First-principles data

Sr2NiCuAs2 [P-6m2], Va_As[0] (next to 3 Ni), 24-atom supercell, referenced to the pure elements | SG4 (remark: doubtful: it includes the strain energy of another functional's geometry) | formation energy E_f: 3.7 eV
Au3In4Sb2 (010) surface [Immm], film 9.4 angstroms in thickness | DFT (r2SCAN) | electronic density of states near the Fermi level (within about 0.2 eV): 0.341 states/eV per atom
CuHgSI (100) surface [Pna21], film 10.6 angstroms in thickness | hybrid DFT (HSE06) | CBM depth below vacuum: 3.7 eV
BaMoO4 [P21/m] | HISS+SOC | theoretical minimum direct band gap: 6.592 eV [measured: BaMoO4 (I41/a): band gap = 4.43 eV (Urbach fit of absorption edge)]
AlB2As3 [I-4m2], Ge_Al, 1 in every 9 substituted | hybrid DFT (HSE06) | substitution energy: 2.0 eV
Hf4Ru7Ge6 [Im-3m], Nb substituting for Hf, 1 in 8 | rev-vdW-DF2 (remark: doubtful: it includes the strain energy of another functional's geometry) | substitution energy: 1.5 eV
Ba3CaTe4 [Cmmm], neutral O interstitial, 32-atom cell, from the pure elements | hybrid DFT (HSE06) (remark: doubtful: it includes the strain energy of another functional's geometry) | formation energy E_f: -1.1 eV
NaLiTe (001) surface [Pnma], film 8.3 angstroms in thickness | DFT-PBEsol | CBM depth below vacuum: 1.9 eV
Ca2MgS3 (11-20) surface [P-3m1], film 9.7 angstroms in thickness | DFT (r2SCAN) | CBM depth below vacuum: 2.1 eV
CaNi2In2 [C2/m] | DFT (r2SCAN) | electronic density of states near the Fermi level (within about 0.2 eV): 0.607 states/eV per atom
In4Ga4As3Sb5 [P1], P substituting for As (site 2 of 2), 1 in 6 | DFT (r2SCAN) | substitution energy: 0.1 eV
BaTeI [C2/m], I_Te[0], 30-atom supercell, referenced to the pure elements | DFT (r2SCAN) | formation energy E_f: -0.2 eV
Ca3IrAl3Si2 [P-62m] | rMS-RPBEl (remark: doubtful: it includes the strain energy of another functional's geometry) | ΔHf: -0.5 eV per atom
ZnPS3 [R-3], ultrathin sheet, 1L | DFT (LDA) | CBM depth below vacuum: 4.0 eV
Hf3VSe6Te2 [Pm], ultrathin sheet, 2-layer-thick film | DFT (r2SCAN) | magnetization M: 0.1 μ_B/atom
ordered Ga0.125Al0.875Sb0.25As0.75 [Pmm2] | DFT-PBEsol | volume: 24 A^3/atom